First-principles data

Within evGW@r2SCAN, Ca6 O2 Se3 in C2/m, No. 12 is found to have a theoretical Eg (direct) of 2.048 eV.

Within PET-OMat-S (machine-learned potential), Ag1 Au3 La2 Si4 in C222, No. 21 is found to have a K0 of 105 GPa.

ordered CaSe0.8Te0.2 in I4/m, No. 87 was studied in DFT-LDA, where its orientationally averaged effective hole mass (harmonic average) equals 0.369 m₀.

Mo1 Ni1 Pt1 W1 in Pmmm, No. 47 was studied in PET-OMat-S (machine-learned potential), where its ΔEf equals -0.10 eV/atom.

delafossite YCuO2 in R-3m (-2% biaxial strain in the (11-20) plane) was studied in DFT (PBEsol), where its ΔE vs. the undeformed cell equals 10.06 meV atom⁻¹ and its average in-plane stress (σxx + σyy)/2 (tensile > 0) equals -5.410 GPa.

Within DFT (r2SCAN), C1 Hf1 N1 Ti1 in R3m, No. 160 is found to have a theoretical band gap Eg of 0.00 eV.

Within DFT-LDA, Ca2 Mg1 N2 in C2/m, No. 12 (+0.5% equibiaxial strain in (001)) (remark: doubtful: the gap is so narrow that the bands may be crossed or inverted) is found to have a theoretical Eg (direct) of 0.220 eV.

Al2 In1 Ir3 in P4/mmm, No. 123 was studied in DFT (PBEsol), where its K0 equals 224 GPa.

Within hybrid DFT (HSE06), N1 Sb1 Ti2 in R3m, No. 160 is found to have a theoretical band gap Eg of 0.00 eV.

ordered Ga0.75Al0.25Sb0.5As0.5 in Amm2, No. 38 was studied in mBJ (remark: doubtful), where its CBM effective mass equals 0.08 m₀.

PtAg2Cu3 in P-6m2 was studied in rSCAN, where its N(E) within ~0.2 eV of EF equals 0.309 states/eV per atom.

Within TASK, Co2 Cu1 Ta2 V1 in C2/m, No. 12 is found to have a N(E) within ~0.2 eV of EF of 1.005 states/eV per atom.

ordered Ga0.25Al0.75P0.25As0.75 in Cm, No. 8 was studied in hybrid DFT (HSE06), where its atomic volume equals 22.3 Å³ per atom.

Within DFT (r2SCAN), Ir1 Mn1 Ni1 V1 in Pmmm, No. 47 (remark: doubtful; without LO-TO splitting) is found to have a highest-frequency Γ mode without LO–TO splitting of 280 cm⁻¹.

ordered Zn0.4Cd0.6S0.2Se0.8 in Imm2, No. 44 was studied in hybrid DFT (HSE06), where its theoretical Eg (direct) equals 1.872 eV.

Within DFT (r2SCAN), ordered In0.5Al0.5Se in C2/m, No. 12 (using the InAlS2 cell parameters) is found to have a theoretical band gap Eg of 0.00 eV.

Within hybrid DFT (HSE06), Sc3PdGa2 in P4/mmm is found to have a theoretical band gap Eg of 0.00 eV.

Within DFT (PBEsol), ordered MgHf0.5Ti0.5O3 in R3, No. 146 (remark: doubtful) is found to have an orientationally averaged effective hole mass (harmonic average) of 2.674 m₀.

Within r2SCAN+D4, Hg7S3SeTe3 in R3m is found to have a theoretical band gap Eg of 0.00 eV.

Ag1 Au6 Pd1 in Cmmm, No. 65 (using the Au6LiAg cell parameters) was studied in PET-MAD-S 1.6 (machine-learned potential) (remark: without LO-TO splitting), where its highest-frequency Γ mode without LO–TO splitting equals 155 cm⁻¹.

Within DFT (PBEsol), ordered Mg0.8Zn0.2S in I-4m2, No. 119 is found to have an elastic tensor component C13 of 54.10 GPa, an elastic tensor component C33 of 79.03 GPa, an elastic tensor component C44 of 29.11 GPa, a Voigt-Reuss-Hill Poisson ratio ν_VRH of 0.351, a longitudinal wave speed cL in a polycrystal of 6.024 km s⁻¹ and a vt (polycrystal) of 2.883 km s⁻¹.

Lu3 S2 Te1 in P-3m1, No. 164 was studied in PET-OMat-S (machine-learned potential), where its elastic tensor component C44 equals 59.97 GPa, its Voigt-Reuss-Hill Poisson ratio ν_VRH equals 0.327, its longitudinal wave speed cL in a polycrystal equals 3.784 km s⁻¹, its vt (polycrystal) equals 1.918 km s⁻¹ and its Debye temperature ΘD from the average sound velocity equals 228.3 K.

Within DFT-LDA, chalcopyrite CuAlSe2 in I-42d is found to have a lowest q = 0 optical phonon frequency ν_opt (minus sign if imaginary) of 67.72 cm⁻¹.

Within hybrid DFT (HSE06), C3 Ti4 in R3m, No. 160 (using the Mo4C3 cell parameters) is found to have a N(E) within ~0.2 eV of EF of 0.432 states/eV per atom.

Within DFT (PBEsol), Ti6Ga2O in Fm-3m is found to have an atomic volume of 14.4 Å³ per atom.

In3 N6 Sc2 Y1 in C2/m, No. 12 was studied in PET-OMAD-S (machine-learned potential) (remark: without LO-TO splitting), where its highest-frequency Γ mode without LO–TO splitting equals 590 cm⁻¹.

Measurements on unstrained AuIn2 (Fm-3m) find a volume of 22.91 Å³/atom (diffraction). Within DFT (PBEsol), fluorite-type AuIn2 (-0.5% equibiaxial strain in (110)) is found to have an atomic volume of 23.3 Å³ per atom.

LiIrSe2 in R-3m (+3% biaxial strain in the (11-20) plane) was studied in hybrid DFT (HSE06), where its theoretical band gap Eg equals 1.67 eV.

Cu1 Mg1 Ni1 Zn1 in F-43m, No. 216 (under 7.5 GPa) was studied in SCAN, where its theoretical band gap Eg equals 0.00 eV.

Experiment gives HfO2 (P21/c) at ambient pressure a volume of 11.53 Å³/atom (diffraction). Within DFT (PBEsol), anatase HfO2 in I41/amd (at 6 GPa) is found to have an atomic volume of 13.4 Å³ per atom.

Within DFT (r2SCAN), Hf5 Zn1 in P-62m, No. 189 is found to have a N(E) within ~0.2 eV of EF of 0.683 states/eV per atom, a Voigt–Reuss–Hill shear modulus of 58.73 GPa, an E_Hill of 148.9 GPa, an elastic tensor component C11 of 181.5 GPa, an elastic tensor component C12 of 58.61 GPa and an elastic tensor component C13 of 72.35 GPa.

Within DFT (r2SCAN), Hf3 Mg3 Ni1 Pd5 in Cmm2, No. 35 (remark: without LO-TO splitting) is found to have a highest-frequency Γ mode without LO–TO splitting of 266 cm⁻¹.